formula, space group, case, method, remark, result, experiment
MnCoB2, "Pmc2_1, #26", at 6 GPa, LDA, -, net magnetic moment 0.4 μB/atom, "Co0.5Mn0.5B (alloy, Pnma) at ambient pressure: saturation moment per atom 0.4245 μB (VSM)"
Na3CrO4, I-42m, -, TASK, -, density of states within about 0.2 eV of the Fermi level 0.516 states/eV per atom; spin polarisation near the Fermi level 100 %; largest spin moment on one atom 1.069 μB, -
Zr, Fm-3m, -, rVV10, -, volume 23 Å³/atom, Zr (Im-3m): volume 23.72 Å³/atom (diffraction)
Au3VSSe3, "R3m, #160", -, PET-OMat-S+D3(BJ) (machine-learned potential), -, formation energy -0.1 eV/atom, -
Ir6NiRu, "Cmmm, #65", -, OFR2, "doubtful: the average over energy may be far from the value at the Fermi level itself, and can even change the other way", density of states within about 0.2 eV of the Fermi level 1.132 states/eV per atom, -
Pt2NiAgCo8, P2/m, -1% uniaxial strain along [010], PBEsol, -, volume 12 Å³/atom, -
chromia, "Immm, #71", spins parallel, LDA, -, largest spin moment on one atom 2.500 μB, "Cr2O3 (corundum, R-3c): ordered moment 2.8 μB (for Cr, neutron diffraction)"
sulfuryl chloride, "Fdd2, #43", at 1 GPa, r2SCAN+rVV10, doubtful, hole mass (harmonic mean over directions) 5.876 m_e, -